First-principles data

r2SCAN run on ScOF (space group F-43m) finished: volume per atom = 11 A^3/atom; vs observed: ScOF (P21/c): volume = 11.46 Å³/atom (diffraction)
WC run on CaLaPd (space group I4mm) finished: mean density of states in a window of roughly ±0.2 eV centred on EF = 1.186 states/eV per atom, ⟨vF⟩ = 2.804 10⁵ m/s
optPBE-vdW run on ordered PtIn0.5Ga0.5 (space group P4/mmm) finished: calculated bandgap = 0.0 eV
r2SCAN run on MgZn2S2Te (space group P3m1) finished: enthalpy of formation = -1.0 eV/atom
PBEsol run on InAl2As2Sb (space group Pm), on the lattice of GaAl2As2Sb finished: calculated direct band gap = 0.344 eV
HSE03+SOC run on SrCu2Zn (space group R-3m) finished: calculated bandgap = 0.0 eV
r²SCANh run on InAl3P3Sb (space group P3m1) finished: volume per atom = 24 A^3/atom
LDA run on MgNi4Sb (space group F-43m) finished: enthalpy of formation = -0.2 eV/atom